At the r²SCAN + spin-orbit coupling level, electron transport in LiGaRh4O8 (F-43m) (remark: The undoped crystal's own electrons and holes change the coefficient by 10 μV/K or more up to 10¹⁸ per cm³ at 900 K, and the second set's often at heavier doping and lower temperature too. Those values hang on the gap, and on giving electrons and holes the same relaxation time. r2SCAN usually makes a gap too narrow. HSE06 gives these bands a gap of 2.67 eV) shows a thermopower at 600 K for a doping level of 1e+18 cm⁻³ of -608 uV/K, a thermopower at 600 K for a doping level of 1e+19 cm⁻³ of -410 uV/K, a thermopower at 600 K for a doping level of 1e+20 cm⁻³ of -220 uV/K and a thermopower at 600 K for a doping level of 1e+21 cm⁻³ of -75 uV/K.

At the DFT (r2SCAN) level, carborundum (P6_3mc) (remark: without LO-TO splitting) shows a highest optical phonon frequency at Γ of 970 cm⁻¹. Experiment gives SiC (3-layer polytype, F-43m) a highest zone-centre phonon of 795 cm⁻¹ (Raman).